DFT results

We ran HSE06@PBE on AlN (ε = +2.4% along [0001], all other strain components zero) and found that its computed minimum direct band gap is 5.409 eV. Experimentally, unstrained AlN (wurtzite, P63mc) has a band gap of 6.2 eV (298 K).
We ran DFT (PBEsol) on a sheet of Pt$_3$SSe$_4$Te (uniaxially strained by -0.8% along a shortest lattice vector) and found that its computed minimum direct band gap is 1.048 eV.
When Mg$_2$O$_6$TiZr (I4mm, no. 107) is calculated with r2SCAN0, the computed minimum direct band gap is 5.566 eV.
When Li2SnMoO6 (R-3) is calculated with GLLB-SC, the computed minimum direct band gap is 4.530 eV.
We ran r2SCANh on Sc2TaNbO8 (P2) and found that its computed minimum direct band gap is 5.041 eV.
We ran DFT (PBEsol) on Cu$_2$MoNa$_2$O$_6$ (C2, no. 5) and found that its computed minimum direct band gap is 0.791 eV.
We ran HSE06 hybrid DFT on Ba$_3$O$_9$Ti$_2$Zr (P4/mmm, no. 123) and found that its computed minimum direct band gap is 3.384 eV.
When AsBiF$_{12}$Li$_2$ (P$\bar{1}$, no. 2) is calculated with HSE06@PBE, the computed minimum direct band gap is 4.947 eV.
We ran DFT (PBEsol) on HfO$_6$Sn$_2$Ti (I4mm, no. 107) (in the unit cell of Pb$_2$HfTiO$_6$) and found that its computed minimum direct band gap is 1.904 eV.
We ran HSE03 on α-quartz SiO2 (P3221) and found that its computed minimum direct band gap is 7.529 eV. In the lab, SiO2 (P42/mnm) shows an optical gap of 8.75 eV (single crystal, 290 K, optical absorption threshold).
We ran DFT (PBE) on N$_2$SiZn (R3m, no. 160) and found that its computed minimum direct band gap is 0.583 eV.
When GeMg$_4$O$_8$Si (P3m1, no. 156) (uniaxial [0001] strain of +1.6%) is calculated with HSE06@PBE, the computed minimum direct band gap is 5.789 eV.